Simulation summary

With r2SCAN, we obtain for InHfPd$_2$ [Fm$\bar{3}$m] an E$_f$ of -0.73 eV per atom.
With r2SCANh, we obtain for β-brass (CuZn) [Pm-3m] a θ$_{Debye}$ of 321 K. Measurements on it find a Debye temperature of 252 K (β' (CsCl type), from Mössbauer second-order Doppler shift, about 49 at.% Zn, 67Zn Mössbauer second-order Doppler).
With PBE0, we obtain for ICl [P21/c] (remark: it relaxed far from the starting structure) a computed min. direct gap of 3.90 eV.
With HSE06+D3, we obtain for PbTl$_4$Te$_3$ [I4/mcm] a computed VBM–CBM gap of 0.16 eV. Experiment gives it a band gap of 0.19 eV (tetragonal, single crystal, ellipsometry / UV-vis diffuse reflectance).
With PBEsol, we obtain for orthorhombic ZnSiN$_2$ an E$_f$ of -0.90 eV per atom.
With OFR2, we obtain for GaSm$_4$SbS$_9$ [Aea2] a cell length a of 13.590 Å, a cell length b of 13.920 Å and a c lattice constant of 14.193 Å. Experimentally, it has a = 13.64, b = 13.983, c = 14.166 Å (293 K, diffraction, on the paper's own axes).
Calculations on cubic Laves phase Cr$_2$Nb with r2SCAN+D4 yield a mean atomic volume of 13.7 A^3/atom. Measurements on it find a volume of 14.13 Å³/atom (diffraction).
With r2SCAN, Reuss's bound at 300 K, we obtain for rhombohedral B$_4$C a bulk modulus of 225 GPa. Experiment gives it a bulk modulus of 247 GPa.
Calculations on BaV2O5(SeO3) [Pnma] with revTPSS yield a cell length a of 14.153 Å, a cell length b of 5.384 Å and a c lattice constant of 9.041 Å. In the lab, BaV2O5(SeO3) (Pnma) shows a = 13.929, b = 5.379, c = 8.985 Å (296 K, diffraction, on the paper's own axes).
With PBEsol, we obtain for Ir$_3$La [R$\bar{3}$m] a mean atomic volume of 18.1 A^3/atom.
Calculations on In$_6$S$_7$ [P2$_1$/m] with r2SCAN0 yield a cell length a of 9.127 Å, a cell length b of 3.888 Å, a c lattice constant of 17.358 Å and an interaxial angle β of 101.91 deg. When it is measured, a = 9.09, b = 3.887 Å (crystal structure determination, on the paper's own axes).
With r2SCANh, we obtain for L21 AlTiCo$_2$ a cell length a of 5.848 Å. In experiments on it, a = 5.846 Å (L21 Heusler, polycrystal, X-ray Debye-Scherrer).